Formula  Space group  Method  Volume per atom [A^3/atom]  expt.
Mn5Sc3Ti4O16  P2/m  r2SCAN  11.6  -
AlNiCu2  F-43m, No. 216  r2SCAN  11.7  -
tetragonal ThAs2  -  r2SCAN  24.2  volume 23.86 Å³/atom (diffraction)
Pb3Al4O9  Cmm2  HSE06  14.3  -